## CaFH2Rb (P4/mmm), point defect Ba_Rb, sublattice concentration 1/6
DD-r2SCANH results
calculated maximum gap around the Fermi energy: 4.588 eV
calculated electronic gap between occupied and empty levels: 0.000 eV

## copper(II) tetracyanoborate, 2D sheet
DFT-LDA results
calculated electronic gap between occupied and empty levels: 1.045 eV

## Mg3Sc4Se8 (magnesium scandium selenide) (C2/m), point defect Co_Mg (site 1 of 2), sublattice concentration 1/6
PBEsol+DMFT results
maximum dynamically screened moment of a d shell in the paramagnetic state: 0.746 μB
largest instantaneous d-shell magnetic moment: 1.466 μB

## ordered Mg0.5Cd0.5Se0.75Te0.25 (R3m)
HSE06 hybrid DFT results
ΔE_f: -1.0 eV atom⁻¹

## manganese monogermanide (P6/mmm)
r2SCAN+rVV10 results
electronic DOS in a window of about ±0.2 eV centered on the Fermi energy: 0.313 states/eV per atom
spin polarization ratio near the Fermi energy: -27.65 %
highest spin magnetic moment among all atomic sites: 2.470 μB
experiment: MnGe (B20 cubic, P213): ordered moment 1.83 μB (for Mn, 10 K, neutron powder diffraction)

## Cd3Zn2S5 (Cm), Ga substituting for Cd (site 2 of 3), 1 in 9
PET-OMat-S (machine-learned potential) results
ΔE_sub: 0.3 eV

## Mg3Y4Ru2 (P2/m), (110) surface, 3.4 Å film
SG4 results
electronic DOS in a window of about ±0.2 eV centered on the Fermi energy: 0.878 states/eV per atom

## W2Ir9Pd intermetallic (P4/mmm), point defect Cu_Pd, sublattice concentration 1/4
r2SCAN+SOC results
electronic DOS in a window of about ±0.4 eV centered on the Fermi energy: 0.621 states/eV per atom

## SrAl2H2 (P-3m1), (11-20) surface, 6.8 Å film
HSE06 hybrid DFT results
remark: doubtful: it includes the strain energy of another functional's geometry
specific surface energy: 1.2 J m-2

## ZrIrCuAl intermetallic (F-43m), point defect V_Zr⁰, 32-site supercell, all Δμ = 0 relative to the elemental phases
r2SCAN meta-GGA results
energy of formation: 1.0 eV

## FeB-type titanium monosilicide (Pnma), (110) surface, 9.5-Å-thick slab
DFT (PBEsol) results
electronic DOS in a window of about ±0.2 eV centered on the Fermi energy: 0.575 states/eV per atom

## In2S5 (indium sulfide) (C2/m)
r2SCAN+D4 results
remark: doubtful: it includes the strain energy of another functional's geometry
ΔE_f: -0.4 eV atom⁻¹

## AsGeNiZr (P4/nmm), point defect Pt_Ni, sublattice concentration 1/8
BEEF-vdW results
remark: doubtful
total magnetic moment per cell: 1.71 μB

## C3Si2Ti (P3m1), point defect H_i⁰, cell size N_atoms = 54
r2SCAN meta-GGA results
largest host-atom relaxation distance: 0.135 Å

## Hf5AlPb2 intermetallic (I4/mcm), (101) surface, 12.3-Å-thick slab
DFT (PBEsol) results
calculated E_g: 0.0 eV

## Ta2WAu intermetallic (Ama2)
PET-OMAD-S (machine-learned potential) results
polycrystalline shear wave velocity: 1.787 km/s
Debye temperature from elastic wave velocities: 234.4 K

## Mg6PtIn2 intermetallic (P31m), point defect Zn_Pt, sublattice concentration 1/6
HSE06 hybrid DFT results
ΔE_sub: 2.0 eV

## CdSnBi2 intermetallic (I-42d), (110) surface, 9.5-Å-thick slab
r2SCAN meta-GGA results
IP: 4.4 eV

## Ir18FeSn17 intermetallic (R3m)
DFT (PBEsol) results
electronic DOS in a window of about ±0.4 eV centered on the Fermi energy: 0.482 states/eV per atom
spin polarization ratio near the Fermi energy: -3.16 %
highest spin magnetic moment among all atomic sites: 3.083 μB

## LiF2H (R-3m), neutral H vacancy, 32-atom cell, from the pure elements
r2SCAN meta-GGA results
energy of formation: 4.0 eV

## ordered Hg0.5Mg0.5Te (R3m), point defect Te_Hg⁰, 28-site supercell, all Δμ = 0 relative to the elemental phases
PET-OMat-S (machine-learned potential) results
energy of formation: 1.4 eV

## ordered Mg0.5Cd0.5Se0.5Te0.5 (Cc), (010) surface, 17.6-Å-thick slab
r2SCAN+D3(BJ)-ATM results
calculated minimum direct band gap: 2.280 eV

## Mn3Co2 intermetallic (C2/c), (001) surface, 11.7-Å-thick slab
DFT-LDA results
remark: doubtful: it includes the strain energy of another functional's geometry
specific surface energy: 4.7 J m-2

## C5Ge2Si5 (P3m1), point defect Sn_Si (site 3 of 5), sublattice concentration 1/20
vdW-DF-cx results
electronic DOS in a window of about ±0.4 eV centered on the Fermi energy: 0.119 states/eV per atom

## ordered Hf0.75Zr0.25C (P4/mmm), point defect H_i⁰, cell size N_atoms = 32
HSE06 hybrid DFT results
electronic DOS in a window of about ±0.4 eV centered on the Fermi energy: 0.103 states/eV per atom

## VTeI (P21/m)
DFT-LDA results
remark: doubtful: the gap is so narrow that the bands may be inverted
orientationally averaged effective hole mass (harmonic average): 3.582 m_0

## YCuSi3 (yttrium copper silicide) (P2/m), (100) surface, 7.9-Å-thick slab
r2SCAN meta-GGA results
electronic DOS in a window of about ±0.2 eV centered on the Fermi energy: 0.283 states/eV per atom

## ordered Sn0.6Ge0.4 (C2), point defect In_Sn (site 1 of 6), sublattice concentration 1/18
r2SCAN meta-GGA results
ΔE_sub: 0.2 eV

## Pb3SnS4 (P21/m), neutral Pb vacancy (site 3 of 3), 32-atom cell, from the pure elements
r2SCAN+rVV10 results
remark: doubtful: it includes the strain energy of another functional's geometry
energy of formation: 1.6 eV

## TiZrTaSe6 (titanium zirconium tantalum selenide), 2D sheet
optPBE-vdW results
E_vac − E_F: 5.3 eV

## C5Ge3Pb4Si4 (Imm2)
r2SCAN meta-GGA results
electronic DOS in a window of about ±0.4 eV centered on the Fermi energy: 0.220 states/eV per atom

## mercury selenide (Pmmn), (100) surface, 4.3-Å-thick slab
HSE06 hybrid DFT results
calculated minimum direct band gap: 2.090 eV
experiment: bulk HgSe (F-43m): band gap 0.0 eV (zero-gap material)